DFT results

Formula & Symmetry & System & Method & Remark & Result & expt. \\
\hline
(11-20)-oriented CaCd2As2 surface & P-3m1, No. 164 & 4.5 Å thin film & HSE06@PBE & - & computed E_gap 1.6 eV & - \\
(100)-oriented ordered Ge0.5Si0.5O2 surface & P-421m, No. 113 & 8.7 Å thin film & HSE06@PBE & - & electron affinity χ 5.2 eV & - \\
WMo3TeS4Se3 & Pm, No. 6 & - & r2SCAN+rVV10 & doubtful & electron band mass 0.61 m0 & - \\
(11-20)-oriented Pt3NiAl6 surface & P3m1, No. 156 & 8.3 Å thin film & r²SCAN & doubtful & electronic density of states near the Fermi level (within about 0.2 eV) 0.380 states/eV per atom & - \\
Sc4IrCuZn2 & R-3m & Y substituting for Sc (next to 1 Cu, 3 Ir and 4 Zn), 1 in 16 & r2SCAN+SOC & doubtful: the average over energy may be far from the value at the Fermi level itself, and can even change the other way & electronic density of states near the Fermi level (within about 0.4 eV) 0.572 states/eV per atom & - \\
Si6CSn3Ge2 & Cm & - & PBEsol & - & electronic density of states near the Fermi level (within about 0.4 eV) 0.345 states/eV per atom & - \\
CsK3IBr3 & Pm-3m, No. 221 & neutral vacant Cs site (Va(Cs)), calculated in a cell of 32 atoms & r²SCAN & - & computed largest energy gap near the Fermi level 4.745 eV; computed energy gap between occupied and unoccupied states 0.000 eV & - \\
Cd4HgS5 & I-4m2 & - & PBE & - & single-crystal elastic constant C13 46.87 GPa; single-crystal elastic constant C33 65.42 GPa; single-crystal elastic constant C44 25.12 GPa; Poisson's ratio from the Hill-averaged bulk and shear moduli 0.355; polycrystalline longitudinal sound velocity 3.851 km/s; polycrystalline transverse sound velocity 1.824 km/s & - \\
ordered Al0.5Ga0.5H3 & Imma, No. 74 & - & PBEsol & - & static k value 13 & - \\
AuAg9In2 & P4/mmm, No. 123 & neutral Au-on-In antisite defect (Au(In)), calculated in a cell of 24 atoms & LDA & doubtful & electronic density of states near the Fermi level (within about 0.4 eV) 0.270 states/eV per atom & - \\
(0001)-oriented β-tritin tetranitride surface & - & 5.2 Å thin film & PBE+D3(BJ) & - & electron affinity χ 5.5 eV & - \\
(11-20)-oriented TlInP2 surface & R3m, No. 160 & 10.7 Å thin film & PBE & - & average nearest-neighbor distance 2.580 Å; slab thickness between the outermost nuclei 9.099 Å; minimum atomic pair distance r_min 2.544 Å & - \\
Fe2Ni3 & C2/m, No. 12 & - & PBEsol & - & minimum atomic pair distance r_min 2.445 Å & - \\
(100)-oriented t-hafnium(IV) oxide surface & - & 3.6 Å thin film & PBE & - & valence band maximum below the vacuum level 6.0 eV & - \\
NiSi & Pmmn & (001) surface, 18.7 Å film & rVV10 & - & work function Φ 4.7 eV & NiSi (Pnma): work function = 4.84 eV \\
MoSSe & C2/m & sheet, 2 layers & rev-vdW-DF2 & - & valence band maximum below the vacuum level 5.4 eV & - \\
Cu7Zn & P2/m & neutral Cu vacancy (site 4 of 5), 32-atom cell & r2SCAN+rVV10 & - & electronic density of states near the Fermi level (within about 0.4 eV) 0.297 states/eV per atom & - \\
(110)-oriented titanium disulphide surface & I-42d, No. 122 & 9.6 Å thin film & HSE06 & doubtful: the cells may differ in a second way, such as a distortion that only some of them made, so their differences needn't come from the stated change & computed E_gap 2.1 eV & TiS2 (P-3m1): band gap = 0.3 eV (give or take 0.1, an indirect gap, at an unstated temperature, by angle-resolved photoemission, on a nearly stoichiometric sample) \\
TiVCN & P4/mmm, No. 123 & - & PBEsol & - & electronic density of states near the Fermi level (within about 0.4 eV) 0.502 states/eV per atom & - \\
ordered CdS0.5Se0.5 & P-4m2, No. 115 & neutral vacant Se site (Va(Se)), calculated in a cell of 32 atoms & r²SCAN & - & average outward breathing displacement of the defect's nearest neighbours -0.462 Å; maximum host-atom displacement 0.463 Å & - \\
ordered Ta0.25Nb0.75N & P-6m2, No. 187 & N-site O (O(N)) (next to 3 Nb and 3 Ta), 1 in every 16 substituted & PBEsol & - & electronic density of states near the Fermi level (within about 0.4 eV) 0.175 states/eV per atom & - \\
(100)-oriented gamma-phosphorus(V) nitride surface & - & 3.9 Å thin film & WC & - & electron affinity χ 4.8 eV & - \\
(11-20)-oriented Sn2CGe surface & R3m, No. 160 & 5.8 Å thin film & LDA & - & average nearest-neighbor distance 2.167 Å; slab thickness between the outermost nuclei 4.978 Å; minimum atomic pair distance r_min 1.426 Å & - \\
TiNiSi2 & Pmm2, No. 25 & Si-site In (In(Si)) (site 1 of 2), 1 in every 16 substituted & PET-MAD-S 1.6 (machine-learned potential) & - & substitutional energy 1.1 eV & - \\